{"formula": "Sc8Si3C3", "sg": "C2", "xc": "HSE06", "average volume per atom [Å^3/atom]": 17.2}
{"formula": "LaNbO4", "sg": "I4_1/a", "xc": "PBEsol", "average volume per atom [Å^3/atom]": 13.8, "measured": "LaNbO4 (C2/c): volume 13.85 Å³/atom (diffraction)"}
{"formula": "In3AlP2As2", "sg": "P3m1", "case": "under uniaxial strain of -1.5% in the [1-100] direction", "xc": "HSE06", "average volume per atom [Å^3/atom]": 25.5}
{"formula": "Ba4ZnCuO6", "sg": "C2/m", "xc": "SevenNet-l3i5 (machine-learned potential)", "average volume per atom [Å^3/atom]": 18.0}
{"formula": "cubic SrTiO3", "sg": "Pm-3m", "xc": "r2SCAN+D3(BJ)", "average volume per atom [Å^3/atom]": 11.8, "measured": "volume 11.91 Å³/atom (diffraction)"}
{"formula": "Cd4SnGeO8", "sg": "C2/m", "case": "biaxial ε∥ = +0.5%, (010) plane", "xc": "PBEsol", "average volume per atom [Å^3/atom]": 13.3}
{"formula": "Ca2AlNbO6", "sg": "Fm-3m", "xc": "HSE06", "average volume per atom [Å^3/atom]": 11.2}
{"formula": "NaBeSb", "sg": "P-6m2", "xc": "r2SCAN", "average volume per atom [Å^3/atom]": 23.7, "measured": "NaBeSb (P63/mmc): volume 23.10 Å³/atom (diffraction)"}